DFT results

rev-vdW-DF2 predicts that GeSSe (P3m1, no. 156) has an isotropic shear modulus μ (Hill approximation) of 19.72 GPa, a Young's modulus (Voigt–Reuss–Hill average) of 50.26 GPa, a second-order elastic constant C11 of 118.3 GPa, a second-order elastic constant C12 of 44.02 GPa, a second-order elastic constant C13 of 15.90 GPa and a second-order elastic constant C33 of 30.39 GPa.
DFT (r2SCAN) predicts that TiWSi4 (Amm2, no. 38) has a cell volume per atom of 13.9 Å3/atom.
DFT (r2SCAN) gives PdAuSn8 (C222, no. 21) (remark: doubtful) an electronic DOS g(EF) of 0.413 states/eV per atom.
SevenNet-l3i5 (machine-learned potential) gives PtAgCuIn (Pmmm, no. 47) (remark: without LO-TO splitting) a highest phonon wavenumber at q = 0 (without LO–TO splitting) of 174 cm^-1.
DFT (PBE) gives hexagonal Gd2O3 (P-3m1, no. 164) a second-order elastic constant C44 of 68.56 GPa, a largest local spin magnetic moment μ_spin of 6.772 Bohr magnetons, a ν_VRH of 0.363, a polycrystalline longitudinal sound velocity of 4.734 km/s, a transverse sound velocity vt of the polycrystalline aggregate of 2.195 km/s and a ΘD (elastic) of 302.1 K. Measurements on Gd2O3 (C2/m) find a Debye temperature of 362 K (polycrystal, from elastic constants, sonic resonance). Measurements on Gd2O3 (cubic, Ia-3) find a Poisson's ratio of 0.276 (293 K).
PBE0+D3(BJ)-ATM gives Ga2ScAlO6 (P1, no. 1) ((100) biaxial strain, ε = +1%) a theoretical Eg of 5.55 eV.
DFT (PBE) predicts that VFe2Sn (I4/mmm) (+1.5% biaxial strain in the (100) plane, other dimensions held) has a magnetic moment of 0.00 Bohr magnetons per atom.
PET-MAD-S 1.6 (machine-learned potential) gives HfTiVN3 (P3m1, no. 156) a lowest optical-branch frequency at the BZ center (negative for an imaginary mode) of 123.1 cm^-1.
DFT (r2SCAN) predicts that C15 ScAl2 ((001) biaxial strain, ε = +1.5%) has a cell volume per atom of 18.4 Å3/atom.
PET-OMat-S (machine-learned potential) gives Ga2AlAs3 (Imm2, no. 44) a lowest optical-branch frequency at the BZ center (negative for an imaginary mode) of 75.60 cm^-1.
DFT (PBEsol) predicts that Ba2LaNbO6 (C2/m, no. 12) has an E_f of -3.15 eV per atom.
PET-OMAD-S (machine-learned potential) predicts that ZrTiN (Pmn21) has a B0 of 181 GPa.
GLLB-SC predicts that ZnN4H8Br2 (C2/m, no. 12) has a theoretical direct band gap of 7.349 eV.
PBE+D3(BJ) predicts that ZrWSSe3 (P3m1, no. 156) has a D_calc of 7.088 g/cc, a mean nearest-neighbour distance of 2.572 Å, an a-axis lattice constant of 3.420 Å, a c-axis lattice parameter of 12.59 Å and an average Zr-site bond length (6 nearest neighbors) of 2.648 Å.
hybrid DFT (HSE06) predicts that CsBi (P21/c, no. 14) has a theoretical direct band gap of 0.730 eV.
DFT (PBEsol) gives NbAs (I41md, no. 109) (constrained to the NbP lattice) a second-order elastic constant C44 of 100.7 GPa, a ν_VRH of 0.314, a polycrystalline longitudinal sound velocity of 6.804 km/s, a transverse sound velocity vt of the polycrystalline aggregate of 3.545 km/s and a ΘD (elastic) of 473.1 K. As measured, unstrained NbAs (Weyl semimetal phase, I41md) has a Debye temperature of 450 K (single crystal, calorimetric, thermal relaxation calorimetry).
DFT (PBEsol) predicts that a 2D form of WTe2 (strained +0.5% along both in-plane axes) has a valence band maximum below the vacuum level of 4.78 eV.
PET-MAD-S 1.6 (machine-learned potential) predicts that ZnSiN2 (R3m, no. 160) ((0001) biaxial strain, ε∥ = -2.4%, ε⊥ = 0) has a lowest optical-branch frequency at the BZ center (negative for an imaginary mode) of 176.8 cm^-1.
DFT (LDA) gives AlBN2 (Pm, no. 6) ((001) biaxial strain, ε = +2.4%) an avg. in-plane stress (+ = tension) of 7.275 GPa.
PET-MAD-S 1.6+D3(BJ) (machine-learned potential) gives Ga5P2As2Sb (R3m, no. 160) ((10-10) biaxial strain, ε = -0.8%) a ΔE vs. the undeformed cell of 1.195 meV/atom and an avg. in-plane stress (+ = tension) of -1.113 GPa.
DFT (PBE) gives CuPt-ordered GaP0.5As0.5 (R3m, no. 160) ((0001) biaxial strain, ε∥ = +2.25%, ε⊥ = 0) a hole conductivity effective mass (directional harmonic mean) of 0.086 m_0, a ΔE vs. the undeformed cell of 11.07 meV/atom and an avg. in-plane stress (+ = tension) of 3.505 GPa.
DFT (PBEsol) gives ordered Hf0.5Ti0.5 (R-3m, no. 166) a theoretical Eg of 0.00 eV.
vdW-DF predicts that Li2BiAsF12 (P-1, no. 2) (under uniaxial strain of -0.5% in the [001] direction) has a CBM effective mass of 2.11 m_0.
Stillinger-Weber (force field) gives zinc-blende ZnS (shear strain of +3% between the [110] and [001] directions) a lowest optical-branch frequency at the BZ center (negative for an imaginary mode) of 470.6 cm^-1.
SevenNet-l3i5 (machine-learned potential) predicts that cubic perovskite CaHfO3 (at 4 gigapascals) has a cell volume per atom of 13.5 Å3/atom.
DFT (PBE) gives ZrN (I4/mmm, no. 139) (at 10 gigapascals) an average DOS within approximately ±0.4 eV of the Fermi level of 0.304 states/eV per atom.
GW (G₀W₀@PBE) predicts that Janus SnSSe (P3m1, no. 156) ((0001) biaxial strain, ε = -0.8%) has a theoretical direct band gap of 2.013 eV.
DFT (r2SCAN) gives Sb8Se3Te (P3m1) (-3.6% biaxial strain in the (0001) plane) an average DOS within approximately ±0.4 eV of the Fermi level of 0.375 states/eV per atom, a ΔE vs. the undeformed cell of 18.01 meV/atom and an avg. in-plane stress (+ = tension) of -2.811 GPa.
DFT (r2SCAN) gives ordered CsCl0.8I0.2 (P4/mmm, no. 123) a theoretical direct band gap of 4.601 eV.
PBE+U predicts that Pb5ZrMn4O15 (Pmm2, no. 25) has an a-axis lattice constant of 3.898 Å, a length of lattice vector b of 19.36 Å and a c-axis lattice parameter of 4.375 Å.
PET-OMat-S (machine-learned potential) predicts that TiTaCSi (R3m) has a cell volume per atom of 13.6 Å3/atom.
DFT (PBE) predicts that CdPt2 (Fd-3m, no. 227) (remark: doubtful) has an average DOS within approximately ±0.2 eV of the Fermi level of 0.769 states/eV per atom.